First-principles data

| compound | symmetry | case | measured | theory | remark | result |
|---|---|---|---|---|---|---|
| lithium hexafluorohafnate (Li₂HfF₆) | P3̄1m | - | - | HSE06@PBE | - | calculated smallest direct gap 10.36 eV |
| N₃Sc₂Y | P3̄m1 | (101̄0) surface plane, 5.6 Å thick | - | MACE-MPA-0 (machine-learned potential) | - | surface energy 2.33 J/m2 |
| wurtzite AlN | P63mc | (10-10) surface, 8.0 Å film | - | PBE | doubtful: it includes the strain energy of another functional's geometry | surface energy 2.22 J/m2 |
| Al₃As₆Ga₂In | Pm | Si_Ga (site 1 of 2), sublattice concentration 1/4 | - | PBEsol | - | lattice constant a 7.061 Å; lattice constant b 4.075 Å; lattice constant c 9.918 Å; mean distance from the doped site to its 4 nearest neighbours 2.436 Å; change in volume per atom 0.037 % |
| As₃Ga₅InP₃ | Cm | - | - | PBEsol | - | energy of formation -0.30 eV/atom |
| ScBC | P63/mmc | (11-20) surface, 5.8 Å film | - | r²SCAN | - | work function 3.41 eV |
| magnesium ditantalate (MgTa₂O₆) | P4₂/mnm | (100) surface plane, 9.5 Å thick | bulk MgTa2O6 (P42/mnm): band gap 4.28 eV (absorption edge in optical transmission) | PBEsol | - | calculated band gap 3.27 eV |
| rock-salt ScN | Fm-3m | - | formation enthalpy -75 kcal/mol (298 K) | PBEsol | - | energy of formation -2.12 eV/atom |
| C₂SiTi | R3m | (112̄0) surface plane, 9.6 Å thick | - | PBE | - | surface energy 1.87 J/m2 |
| Ru₃Sb | Pm3̄m | V_Ru⁰, 32-site supercell, μ_Sb at the Sb-rich limit | - | PBE | doubtful: it includes the strain energy of another functional's geometry | defect formation energy 0.62 eV |
| ordered AlSb₀.₅P₀.₅ | P4̄m2 | - | - | GW (G₀W₀@PBE) | - | calculated band gap 1.14 eV |
| boron subarsenide (B₆As) | R3̄m | - | a = 6.142, c = 11.892 Å (hexagonal) | r²SCAN | - | lattice constant a 6.136 Å; lattice constant c 11.90 Å |